InAl$_2$Sb$_3$ (P3m1)
functional: GW (G0W0 from PBE)
calculated lowest direct bandgap: 1.272 eV

rhombohedral gallium(III) fluoride
functional: HSE06@PBE
calculated lowest direct bandgap: 7.350 eV
experiment: band gap = 9.8 eV

CuScO2 (R-3m), on the lattice of NaScO2
functional: GLLB-SC
calculated lowest direct bandgap: 3.016 eV
experiment: unstrained CuScO2 (3-layer polytype, R-3m): optical gap = 3.88 eV (powder, UV-vis absorption spectra)

sphalerite zinc monoselenide, P = 2 GPa
functional: PBE
calculated lowest direct bandgap: 1.490 eV
experiment: ZnSe (F-43m) at ambient pressure: band gap = 2.71 eV (298 K)

ordered Mg$_{0.5}$Zn$_{0.5}$O (P3m1), -1% equibiaxial strain in (0001)
functional: PBE+rVV10L+U
calculated lowest direct bandgap: 2.233 eV
experiment: Mg0.5Zn0.5O (alloy, P63mc): band gap = 4.5 eV (film)

dolomite CaMgC2O6 (R-3), at 12 GPa
functional: PBEsol
calculated lowest direct bandgap: 5.515 eV

YSeH (P$\bar{6}$m2), +1.6% axial strain in the [11$\bar{2}$0] direction
functional: PBE0@PBE
calculated lowest direct bandgap: 3.332 eV

2H-stannic sulfide (P$\bar{3}$m1), -1.6% equibiaxial strain in (0001)
functional: PBE+D3
calculated lowest direct bandgap: 1.790 eV
experiment: unstrained SnS2 (CdI2 type, P-3m1): smallest direct gap = 2.88 eV (single crystal, forbidden direct transitions, optical absorption)

wurtzite boron monophosphide (P6$_3$mc), -3.6% (11$\bar{2}$0) biaxial strain, out-of-plane dimension fixed
functional: HSE06
calculated lowest direct bandgap: 3.182 eV
experiment: BP (F-43m): smallest direct gap = 4.25 eV (film, photo- and electroreflectance)

anatase (titanium(IV) oxide), P = 1.5 GPa
functional: LDA
calculated lowest direct bandgap: 2.382 eV
experiment: TiO2 (anatase, I41/amd) at ambient pressure: smallest direct gap = 3.98 eV (experiment quoted from earlier work)

ordered In$_{0.5}$Al$_{0.5}$N (R$\bar{3}$m), using the ScAlN$_2$ cell parameters
functional: HSE06
calculated lowest direct bandgap: 4.064 eV
experiment: In0.5Al0.5N (alloy, wurtzite, P63mc): optical gap = 2.56 eV (film, sputtered on sapphire, degenerate n-type 10^20-10^21 cm-3, Burstein-Moss shifted)

c-boron monoarsenide, +2.4% (001) biaxial strain, out-of-plane dimension fixed
functional: PBE0@PBE
calculated lowest direct bandgap: 4.410 eV
experiment: unstrained BAs (zinc blende, F-43m): smallest direct gap = 4.12 eV (300 K, spectroscopic ellipsometry)

NaSbSe$_2$ (R$\bar{3}$m)
functional: HSE06
calculated lowest direct bandgap: 1.424 eV
experiment: NaSbSe2 (Fm-3m): band gap = 1.3 eV (298 K, approximate)

Si2N2O (Cmc21), +3% uniaxial strain along [010]
functional: PBE0@PBE
calculated lowest direct bandgap: 7.178 eV

PbZnS$_2$ (P$\bar{4}$m2), using the CdZnS$_2$ cell parameters
functional: HSE06
calculated lowest direct bandgap: 2.215 eV

zinc-blende InP (F-43m), +1.5% uniaxial strain along [001]
functional: PBEsol
calculated lowest direct bandgap: 0.508 eV
experiment: unstrained InP (sphalerite, F-43m): band gap = 1.35 eV (at Γ)

ordered In$_{0.5}$Al$_{0.5}$P (P$\bar{4}$m2), -3.6% axial strain in the [100] direction
functional: HSE06@PBE
calculated lowest direct bandgap: 2.296 eV
experiment: In0.5Al0.5P (alloy, F-43m): smallest direct gap = 2.61 eV (film, 6e+17 carriers per cm³, p-type cladding layer in laser structure, photoreflectance)

boron antimonide (BSb) (F$\bar{4}$3m)
functional: GW (G0W0 from PBE)
calculated lowest direct bandgap: 3.283 eV

ordered Mg$_{0.75}$Zn$_{0.25}$O (I4/mmm)
functional: PBE0@PBE
calculated lowest direct bandgap: 6.051 eV

boron nitride (BN) (Fmm2), -1% equibiaxial strain in (010)
functional: GW (G0W0 from PBEsol)
calculated lowest direct bandgap: 6.353 eV
experiment: BN (hexagonal (layered), P63/mmc): smallest direct gap = 6.42 eV (film, 300 K, photocurrent excitation spectroscopy)

zincblende gallium monophosphide (F$\bar{4}$3m), +1.5% equibiaxial strain in (001)
functional: GW (G0W0 from PBEsol)
calculated lowest direct bandgap: 2.475 eV
experiment: unstrained GaP (F-43m): smallest direct gap = 2.78 eV (298 K, at zone centre)

wurtzite InN (P63mc)
functional: HSE06
calculated lowest direct bandgap: 0.728 eV
experiment: band gap = 0.69 eV (wurtzite, 298 K)

GaAlAs2 (P3m1), +3.6% uniaxial strain along [0001]
functional: PBE0
calculated lowest direct bandgap: 2.030 eV

dimagnesium silicide (Mg$_2$Si) (Fm$\bar{3}$m)
functional: GW (G0W0 from LDA)
calculated lowest direct bandgap: 2.300 eV
experiment: smallest direct gap = 2.17 eV (roughly, at 77 K, by reflectivity)

CsCl-type caesium bromide (Pm$\bar{3}$m)
functional: GW (G0W0 from PBE)
calculated lowest direct bandgap: 6.694 eV
experiment: band gap = 7.3 eV

aluminum monophosphide (AlP) (F$\bar{4}$3m), using the AlAs cell parameters
functional: HSE06@PBE
calculated lowest direct bandgap: 3.113 eV
experiment: unstrained AlP (F-43m): smallest direct gap = 3.62 eV (experimental value from Madelung's handbook)

wurtzite aluminium nitride, P = 3 GPa
functional: GW (G0W0 from PBEsol)
calculated lowest direct bandgap: 5.911 eV
experiment: AlN (2H, P63mc) at ambient pressure: band gap = 6.2 eV (direct)

BeZnSe$_2$ (R3m), +0.5% equibiaxial strain in (0001)
functional: PBE
calculated lowest direct bandgap: 2.346 eV

hexagonal diamond Si (P63/mmc), +1.5% biaxial strain in the (10-10) plane
functional: rSCAN
calculated lowest direct bandgap: 1.133 eV
experiment: unstrained Si (Fd-3m): smallest direct gap = 3.48 eV

carbon (C) (Fd$\bar{3}$m), -2% equibiaxial strain in (001)
functional: GLLB-SC
calculated lowest direct bandgap: 6.807 eV
experiment: unstrained C (diamond, Fd-3m): smallest direct gap = 7.4 eV (300 K)

SnSi$_5$ (I$\bar{4}$m2)
functional: B3LYP
calculated lowest direct bandgap: 1.601 eV

CaB$_2$SnO$_6$ (R$\bar{3}$)
functional: HSE06@PBE
calculated lowest direct bandgap: 6.140 eV